Calculated properties

CoNi₃Si₈ in Pm-3m, -1.5% biaxial strain in the (111) plane by DFT (PBE) → atomic volume 12.9 Å3/atom
B2 IrGa by WC → atomic volume 13.9 Å3/atom [experimental value: volume = 13.55 Å³/atom (diffraction)]
alpha-CsPbI₃ in Pm-3m by r2SCAN meta-GGA → atomic volume 51.2 Å3/atom [experimental value: CsPbI3 (Pnma): volume = 47.46 Å³/atom (295 K, diffraction)]
Pb2SSe in P4/mmm, -2% uniaxial strain along [001] by LAK → atomic volume 29.3 Å3/atom
HfZrV2Si2Ge2 in Pmm2, -0.75% uniaxial strain along [001] by PET-OMAD-S (machine-learned potential) → atomic volume 15.9 Å3/atom
CoNiCu₂ in Pmm2, +1.5% uniaxial strain along [001] by DFT (PBE) → atomic volume 11.6 Å3/atom
ordered W₀.₅Mo₀.₅ in Cmmm by MACE-MPA-0 (machine-learned potential) → atomic volume 15.8 Å3/atom
rock-salt ScSe, +2.4% uniaxial strain along [111] by DFT (PBE) → atomic volume 20.7 Å3/atom [experimental value: unstrained ScSe (Fm-3m): volume = 20.09 Å³/atom (diffraction)]
GaAlInN₃ in P3m1 by DFT (PBEsol) → atomic volume 10.1 Å3/atom
MoPt in Pm-3m by r2SCAN meta-GGA → atomic volume 15.8 Å3/atom
Sn5Si3 in Cm by DFT (PBEsol) → atomic volume 28.7 Å3/atom
Ni2InGe in Fm-3m by DFT (PBEsol) → atomic volume 13.8 Å3/atom
zinc-blende GaSb in F-43m by DFT (PBE) → atomic volume 30.0 Å3/atom
CuSbPCl in P3m1, -1.5% biaxial strain in the (0001) plane by PBE+D3(BJ) → atomic volume 20.0 Å3/atom
PbGe in R3m by r2SCAN meta-GGA → atomic volume 32.1 Å3/atom
NiAs-type MgSe by r2SCAN+D3(BJ) → atomic volume 20.2 Å3/atom